compound; symmetry; system; functional; remark; result; experimental value
orthorhombic Al5As3Se3; No. 25; (132) surface plane; r²SCAN+rVV10; -; surface energy σ 0.85 J m-2; -
monoclinic GaV3O9; No. 15; -; r²SCAN+U; -; crystallographic density Dx 3.12 g/cm³; -
monoclinic ZnTiNb2O8; No. 15; gap: G0W0; derived from HSE06, and from the Bethe-Salpeter equation (on r²SCAN's bands, from G0W0's gap), with any spin-orbit correction; -; lowest bright exciton energy (incl. any SOC shift) 4.23 eV; -
tetragonal Sc5Pt2Bi; No. 140; -; r2SCAN; -; net magnetization 0.00 μB per atom; -
rhombohedral Li2ZrTeO6; No. 146; -; PBE0, of the electrons alone, at long wavelengths; -; "Δn 0.034; index of refraction 1.932"; -
monoclinic BaAu2Bi2; No. 11; -; r2SCAN; -; ΔEf -0.57 eV per atom; -
monoclinic Mg6Se5S; No. 12; (10-1) surface plane; r2SCAN; -; surface energy σ 0.40 J m-2; -
orthorhombic Ni3Cu13; No. 38; -; r²SCAN, from the optical spectrum; -; plasma frequency ωp of the free electrons 5.92 eV; -
monoclinic GaAlTe3; No. 9; -; HSE06; -; calculated electronic band gap 1.40 eV; -
orthorhombic Y3Pd; No. 62; -; r2SCAN; -; "crystallographic density Dx 5.48 g/cm³; signed distance to the hull of all other phases (positive above) -12 meV atom⁻¹; cohesive energy 4.61 eV per atom; total density of states (TDOS) at EF 0.94 per eV per atom"; -
cubic BaPdGa; No. 198; (110) surface plane; r2SCAN; -; work function Φ 2.21 eV; -
tetragonal ThOTe; No. 129; -; HSEsol; -; ΔEf -2.87 eV per atom; -
ZrOS; P213; (110) surface; r²SCAN+rVV10; -; surface energy σ 1.16 J m-2; -
monoclinic CaGe4O9; No. 5; -; G0W0@r²SCAN; -; "G0W0 onset of fast impact ionisation for electrons 13.14 eV; calculated G₀W₀ QP energy gap taken as input to the ionization rates 6.11 eV; hole energy at the onset of rapid impact ionization from G₀W₀ 17.2 eV; hot-electron lifetime 15 eV above the conduction band edge (G0W0) 3.65 fs"; -
orthorhombic Pb3O2Se; No. 63; (110) surface plane; r²SCAN+rVV10; -; IP 4.34 eV; -
trigonal Zr2SnO6; No. 162; -; r2SCAN; -; ΔEf -2.94 eV per atom; -
monoclinic BiScO3; -; -; r²SCANh; -; "calculated lowest direct bandgap 4.11 eV; calculated band gap including spin-orbit coupling 3.67 eV; crystallographic density Dx 7.31 g/cm³; signed distance to the hull of all other phases (positive above) 27 meV atom⁻¹"; -
wurtz-stannite Li2CdSnS4; -; -; strained cells' stresses (r²SCAN); -; longitudinal elastic modulus (AMSET input) 61 GPa; -
La3BiO6; Ibca; -; HSE06; -; ΔEf -2.90 eV per atom; -
KYSiS4; P21; -; r2SCAN; -; ΔEf -1.65 eV per atom; -
BaO3; P-421m; carriers: electrons; PBEsol, with HSE06's band energies; -; electron density-of-states effective mass (HSE06) 1.56 m₀; -
hexagonal Y4AlN3; No. 194; -; r²SCAN, from the Fermi surface; -; average plasma frequency 3.46 eV; -
α-MnMoO4; -; -; HSE06, on the structure from r²SCAN+U; -; high-frequency dielectric constant 3.65; -
HfSeS; P21/m; temperature: 300; r²SCAN+rVV10; -; κL along c at 300 K (r2SCAN-BTE) 1.94 W/(m K); -
tetragonal Mg2HgZnS4; No. 121; temperature: 300; HSE06; -; "highest principal lattice thermal conductivity at 300 K from the Peierls–Boltzmann equation with the HSE06 hybrid functional 5.57 W/(m K); HSE06-BTE average κ_lat at 300 K with no isotope scattering 5.06 W/(m K); 4ph share of the total scattering rate of heat-carrying phonons at 300 K (HSE06 phonon BTE) 20.7 %; phonon MFP at 50% of cumulative κL at 300 K from the HSE06 Boltzmann transport equation 92.4 nm; HSE06 lattice thermal conductivity in the a direction at 300 K from the phonon BTE 5.57 W/(m K); bb component of the lattice thermal conductivity tensor at 300 K (BTE with HSE06 force constants) 5.57 W/(m K)"; -
Sc7Si2Te2; Imm2; -; r²SCAN+rVV10; the magnetic order is undecided; net magnetization 0.00 μB per atom; -
tetragonal Cd2OS; No. 122; -; HSE06; -; ΔEf -0.86 eV per atom; -
CrReO4; C2/m; -; r²SCAN+rVV10; -; atomic volume 10.2 Å^3/atom; volume 10.23 Å³/atom (diffraction)
MgCdTe2; P-4m2; -; HSE06; -; calculated electronic band gap 2.31 eV; -
orthorhombic Sc4GeS2; No. 62; -; r2SCAN; -; "ratio of the two largest principal plasma energies (smaller/larger) 0.55; solar absorptance of a flat surface 52 %; daylight transmittance at a film thickness of 10 nm 39 %; negative of the ratio of the real to the imaginary part of the permittivity at 633 nm 0.00; 633 nm reflectivity 36 %; polarization contrast in reflectance at 633 nm 4 points"; -
orthorhombic Nb2CuSi2; No. 71; -; r²SCAN+rVV10; -; atomic volume 14.4 Å^3/atom; -
monoclinic CaNb2O(P4O13)(P2O7); No. 12; -; r2SCAN; -; atomic volume 13.9 Å^3/atom; volume 14.41 Å³/atom (diffraction)